cerium arsenide (Fm-3m) by r²SCAN+rVV10 → average volume per atom 27.7 Å3/atom; vs lab value: volume = 27.82 Å³/atom (diffraction)
ScPtSn (P-62m) by DFT-r2SCAN (remark: has imaginary modes) → most imaginary phonon frequency -49 1/cm, high-frequency edge of the phonon DOS 251 1/cm
ordered CuGa0.5Al0.5Te2 (I-4) by r²SCAN with spin–orbit coupling (remark: The undoped crystal's own electrons and holes change the coefficient by 10 μV/K or more up to 10¹⁸ per cm³ at 900 K, and the second set's often at heavier doping and lower temperature too. Those values hang on the gap, and on giving electrons and holes the same relaxation time. r2SCAN usually makes a gap too narrow. HSE06 gives these bands a gap of 1.39 eV) → σ_aa/τ at zero doping and T = 600 K 0.0014 ×10¹⁸ per Ω m s, σ_aa/τ at zero doping and T = 900 K 0.041 ×10¹⁸ per Ω m s, undoped conductivity σ along lattice vector c divided by scattering time τ at 600 K 0.0013 ×10¹⁸ per Ω m s, undoped conductivity σ along lattice vector c divided by scattering time τ at 900 K 0.037 ×10¹⁸ per Ω m s
sodium hexachloromolybdate(III) (P-31c), absolute temperature 300 K by r²SCAN+U+rVV10 → phonon thermal conductivity in the a direction inside one 100 nm grain 0.77 W m-1 K-1, b-axis lattice thermal conductivity of a single 100 nm grain 0.77 W m-1 K-1, phonon thermal conductivity in the c direction inside one 100 nm grain 0.94 W m-1 K-1